Sn2Ba3O5S2 [I213]
functional: r²SCAN+rVV10
formation energy: -2.12 eV per atom

TiBaOF4 [C2]
functional: r²SCANh
formation energy: -3.88 eV per atom

Zn2Y3N4 [R-3m]
functional: DFT-r2SCAN
formation energy: -1.20 eV per atom

AlPt2 [Fm-3m]
functional: DFT-r2SCAN
formation energy: -0.87 eV per atom
observed: AlPt2 (Pmma): formation enthalpy -264 kJ/mol (quoted from the de Boer 1988 and Pretorius 1991 compilations)

pyrite-type CdS2
functional: DFT-r2SCAN
formation energy: -0.49 eV per atom

TiCu2O3 [Pmmn]
functional: r²SCAN+U+rVV10
formation energy: -1.75 eV per atom

ScLiSi [Pnma]
functional: DFT-r2SCAN
formation energy: -0.59 eV per atom

Be2Ni4GeSi [P4/mmm]
functional: DFT-r2SCAN
formation energy: -0.40 eV per atom

Ni8NaK15O16 [Cm]
functional: r²SCAN+U
formation energy: -1.28 eV per atom

Be2MgP2 [P-3m1]
functional: DFT-r2SCAN
formation energy: -0.57 eV per atom

Laves phase Bi2K
functional: DFT-r2SCAN
formation energy: -0.35 eV per atom

ThTeS [R3m]
functional: HSE06+D3
formation energy: -1.75 eV per atom

Sn4PbZnNa2 [P1]
functional: DFT-r2SCAN
formation energy: -0.14 eV per atom

LaNi2B2C [I4/mmm]
functional: DFT-r2SCAN
formation energy: -0.47 eV per atom

ZnNiGe [F-43m]
functional: DFT-r2SCAN
formation energy: -0.16 eV per atom

V3O7F [Pmmn]
functional: DFT-HSE06
formation energy: -2.33 eV per atom

Ni2Pd3 [P4/nmm]
functional: DFT-r2SCAN
formation energy: -0.01 eV per atom

Ba2LaPN4 [P21/m]
functional: DFT-r2SCAN
formation energy: -1.21 eV per atom

PdLiSb [P63/mmc]
functional: DFT-r2SCAN
formation energy: -0.58 eV per atom

WO3 [Aem2]
functional: DFT-HSE06
formation energy: -2.11 eV per atom
observed: WO3 (P21/c): formation enthalpy -842.9 kJ/mol

PtS [P42/mmc]
functional: DFT-r2SCAN
formation energy: -0.55 eV per atom
observed: formation enthalpy -81.6 kJ/mol (cooperite)

wurtz-stannite CdAg2GeS4
functional: DFT-r2SCAN
formation energy: -0.45 eV per atom

RbB4N4 [P-3m1]
functional: r²SCAN+rVV10
formation energy: -1.23 eV per atom

GaZnCd2Si2As5S [P1]
functional: HSEsol
formation energy: -0.34 eV per atom